- La2TiScO6 in P4/mmm: DFT-PBEsol density of states N(E) averaged over approximately EF ± 0.2 eV 0.374 states/eV per atom
- monoclinic Ga₂AlBN₄ in #6: SevenNet-l3i5 (machine-learned potential) lowest optical-branch frequency at the BZ center (negative for an imaginary mode) -365.2 cm-1
- trigonal ScLuAl₂O₆ in #164: DFT-PBEsol V/N 10.8 Å³ per atom
- LiGaVO4 in C2/c: PBE+U magnetic moment 0.00 μ_B/atom
- rhombohedral Ti₄WC₅ in #166, uniaxially strained by -1% along [0001]: DFT-PBEsol lattice parameter along the a axis 3.044 Å, lattice parameter c 37.00 Å, ρ 7.304 g/cm³, average nearest-neighbour interatomic distance 2.141 Å, shortest Ti–neighbor distance in the first coordination shell 2.133 Å, longest center-to-vertex distance in the Ti coordination polyhedron 2.157 Å
- orthorhombic Ta₂AsP in #44, ε = +4.5% along [010], all other strain components zero: MACE-MPA-0 (machine-learned potential) energy relative to the unstrained structure 34.57 meV per atom, uniaxial stress σ (positive in tension) 14.54 GPa
- Y2Si2O7 in P21/m, +2% uniaxial strain along [100]: revPBE theoretical smallest direct gap 5.551 eV
- HfTi3O8 in P2/m, -1% biaxial strain in the (100) plane: PBE+U directional harmonic mean hole mass ⟨1/mh*⟩⁻¹ 2.249 m_0
- orthorhombic AuSbPI in #26, pressure: 1 GPa: PBE+D3(BJ) V/N 24.0 Å³ per atom
- 2H-MoTe₂ in #194, (0001)-plane biaxial strain: +4.5%, cell clamped out of plane: rev-vdW-DF2 lowest optical-branch frequency at the BZ center (negative for an imaginary mode) 20.03 cm-1
- monoclinic InB₃P₂Sb₂ in #6: PBE+D3 density of states N(E) averaged over approximately EF ± 0.2 eV 0.292 states/eV per atom
- ScBiSe₂Te, two-dimensional structure: DFT-HSE06 (remark: doubtful) ionization potential (IP) 6.55 eV
- W2Se3S in Cm, +1.6% biaxial strain in the (001) plane: r²SCAN+rVV10 V/N 20.6 Å³ per atom
- orthorhombic HfTi₄N₅ in #71, pressure: 8 GPa: DFT-PBE longest center-to-vertex distance in the Hf coordination polyhedron 2.188 Å, volumetric strain -2.771 %
- wurtzite AlP in #186: GFN1-xTB (tight binding) energy relative to zinc blende 4.42 meV per atom
- cubic NiPdSi in #216: DFT-PBE ρ 7.542 g/cm³, average nearest-neighbour interatomic distance 2.399 Å, lattice parameter along the a axis 5.541 Å, mean Ni-site bond distance (CN = 4) 2.399 Å
- orthorhombic Zr₃MoN₂ in #44: DFT-PBE density of states N(E) averaged over approximately EF ± 0.2 eV 0.565 states/eV per atom
- cubic SnGe in #216: optB88-vdW theoretical E_gap 0.00 eV
- rhombohedral Co₃Pd₂Ni₂ in #160: EAM (force field) (remark: without LO-TO splitting) highest Γ-point phonon frequency 299 cm-1
- hexagonal InGaAlP₃ in #186: DFT-PBEsol (remark: doubtful) mean electronic dielectric constant ε∞ 9.876, static refractive index n(0) averaged over directions 3.143
- cubic SrTiO₃, -1% (001) biaxial strain: DFT-PBE V/N 12.1 Å³ per atom [experimental value: unstrained SrTiO3 (Pm-3m): volume 11.91 Å³/atom (diffraction)]
- monoclinic Al₅PAs₄ in #8, constrained to the Ga₅PAs₄ lattice: DFT-r2SCAN (remark: doubtful) electron effective mass 0.32 m_0
- tetragonal Mo₃P in #121, uniaxially strained by +1.6% along [100]: BLYP density of states N(E) averaged over approximately EF ± 0.4 eV 0.712 states/eV per atom
- orthorhombic Co₃Pd in #44: DFT-PBEsol magnetic moment 1.37 μ_B/atom
- tetragonal Fe₃CoMnNi in #99, [001], [110] shear strain component = +3.6%: optB88-vdW (remark: doubtful) magnetic moment 0.86 μ_B/atom
- Sc4InN5 in R-3m: PET-OMAD-S (machine-learned potential) (remark: without LO-TO splitting) highest Γ-point phonon frequency 640 cm-1
- orthorhombic GeSi₃O₈ in #71, [010], [100] shear strain component = +2.25%: PBE0@PBE theoretical smallest direct gap 6.660 eV
- KScSn2O6 in Amm2: MACE-MPA-0+D3(BJ) (machine-learned potential) modulus of rigidity (Hill average) 64.21 GPa, Young's modulus (Voigt–Reuss–Hill average) 164.6 GPa, Poisson's ratio from the Hill-averaged bulk and shear moduli 0.282, polycrystalline longitudinal sound velocity 6.433 km s⁻¹, transverse sound velocity vt of the polycrystalline aggregate 3.544 km s⁻¹, elastic-constant Debye temperature TD 493.1 K
- tetragonal HfTiSiGeO₈ in #119: MACE-MPA-0 (machine-learned potential) elastic constant C44 70.84 GPa
- tetragonal Cs₂SbCl₆ in #141: MACE-MPA-0 (machine-learned potential) V/N 36.6 Å³ per atom
- orthorhombic Hg₂Zn₃S₄Se in #44, [100], [010] shear strain component = +1.5%: mBJ directional harmonic mean hole mass ⟨1/mh*⟩⁻¹ 0.521 m_0
- monoclinic V₆CN₅ in #10, (001)-plane biaxial strain: +2%, cell clamped out of plane: PET-MAD-S 1.6 (machine-learned potential) energy relative to the unstrained structure 12.55 meV per atom, average in-plane normal stress (+ tensile, − compressive) 11.11 GPa